Calculated properties

Compound  Space group  System  measured  Theory  Remark  Volume [Å³/atom]
Er4FeGa12  Im-3m  -  volume = 17.88 Å³/atom (298 K, diffraction)  PBE  -  18.4
ordered Ga0.5Al0.5  Cm  -  -  SevenNet-0 (machine-learned potential)  -  17.4
Cd4MnSe5  R3m  under 2 GPa pressure  -  MACE-MPA-0 (machine-learned potential)  -  28.1
MgGeO2  Cmc21  -  -  vdW-DF-cx  -  12.1
GeSi7  P-4m2  -3% biaxial strain in the (001) plane  -  LDA  -  19.5
silica (SiO2)  I4/mmm  uniaxial strain ∥ [100]: -1%  unstrained SiO2 (P3221): volume = 12.56 Å³/atom (298 K, diffraction)  PET-OMAD-S (machine-learned potential)  -  17.6
MoReTe4  P-6m2  -  -  rev-vdW-DF2  -  25.5
Pt2PdNiSi4  Pm  -0.5% (010) biaxial strain  -  PET-OMat-S (machine-learned potential)  -  14.4
V3MoO6  R3  -  -  PBEsol  -  9.7
strontium subnitride (Sr2N)  R-3m  -  -  PW91  -  29.9
γ-silver iodide  -  -3% (001) biaxial strain  unstrained AgI (F-43m): volume = 34.31 Å³/atom (diffraction)  PET-OMAD-S (machine-learned potential)  -  33.4
tungsten mononitride (WN)  P63mc  -  WN (P-6m2): volume = 10.23 Å³/atom (diffraction)  PBE  -  11.8
Nb8Al2C3N3  P-3m1  -  -  PBE  -  12.8
SnZrO3  R3m  -0.5% biaxial strain in the (0001) plane  -  PBE+D3(BJ)-ATM  -  14.7
SnSiO4  Cmmm  +1% biaxial strain in the (010) plane  -  rigid-ion Morse (force field)  -  10.2
PbCdS2  I4/mcm  under 3 GPa pressure  -  PBE  -  22.0
Ru3Co  Imm2  -  -  WC  -  12.7
GeSc2Te4  R-3m  -  -  PBEsol  -  29.3
AlGa2N3  Imm2  +0.5% (001) biaxial strain  -  PET-OMat-S (machine-learned potential)  -  11.4
PbSiGe6  Amm2  -1.6% uniaxial strain along [010]  -  PBEsol+D3  -  24.1
Au2HgSiTe4  I-42m  -  -  r²SCAN  -  31.0
NbMoCu6  P-6m2  -  -  r²SCAN  -  13.0
orthorhombic Cu3AsS4  -  -  volume = 18.27 Å³/atom (diffraction)  PBE  -  18.7
ordered InSe0.75S0.25  P-3m1  P-3m1 configuration, 0% heteroatomic pairs  -  PET-OMAD-S+D3(BJ) (machine-learned potential)  -  26.7
Mo3CrN4  P2/m  +1% (001) biaxial strain  -  PBEsol  doubtful  9.5
ordered Zr0.5Ti0.5Si  Pmn21  -2% (010) biaxial strain  -  PBE  -  16.0
PtIrNi2Si4  Pm  -  -  MACE-MPA-0 (machine-learned potential)  -  13.6
Y2ScInN4  C2/m  uniaxial strain ∥ [001]: +2.4%  -  PBEsol  -  13.2
ordered Sn0.3Si0.7  I-4m2  uniaxial strain ∥ [001]: -0.75%  -  GFN1-xTB (tight binding)  -  24.9
CuCd4P3  P-6m2  at 1 GPa  -  PBEsol  -  19.2
InAlPSb  R3m  -2% (0001) biaxial strain  -  LDA  -  25.7
CuPt-type In0.5Al0.5P  -  -  -  revTPSS  -  23.1